Calculated properties

Rb2Al2AsP in P2/m, 1 + 1 superlattice / HSE06 / volume: 27.1 Å³/atom
BaPdRuSiGe in C222, (2+2) SL / LDA / density of states within about 0.4 eV of the Fermi level: 0.375 states/eV per atom
NbMoAs₂ in Pc, (2+2) SL / mBEEF / calculated band gap: 0.00 eV
Hf2TeSe in Pmc21 / r²SCAN / density: 10.59 g/cm³ / mean distance to the nearest neighbour: 2.777 Å / lattice constant a: 3.603 Å / lattice constant b: 6.753 Å / lattice constant c: 7.265 Å / mean distance from Hf to its 8 nearest neighbours: 2.929 Å
ordered Ta₀.₅Nb₀.₅S₂ in P-3m1, (1+1) SL / r²SCAN (remark: doubtful: it includes the strain energy of another functional's geometry) / energy of formation: -1.19 eV/atom
ordered Mg₀.₅Cd₀.₅Te in C2/m / r²SCAN / density: 5.957 g/cm³ / mean distance to the nearest neighbour: 3.000 Å / lattice constant a: 14.13 Å / lattice constant b: 4.252 Å / lattice constant c: 7.383 Å / β of the conventional cell: 99.96 °
Ga2Se2Te in I41md / r²SCAN / volume: 29.1 Å³/atom; vs experiment: volume 28.26 Å³/atom (diffraction)
VPdPt in Pmmn, (2+2) SL / r²SCAN / energy of formation: -0.45 eV/atom
La₂Co₂NiPt in Pmma, (1+1) SL / PET-OMat-S (machine-learned potential) / volume: 20.3 Å³/atom
Ca₂Eu₂As₂O in I4/mmm, (1+1) SL / HSE12s / net moment: 2.00 μB/atom
Sc₃BiSeS in Pmmm, (1+1) SL / MGGAC / density of states within about 0.4 eV of the Fermi level: 0.517 states/eV per atom
CaGeN in P4/nmm / HSE06 / bulk modulus: 89 GPa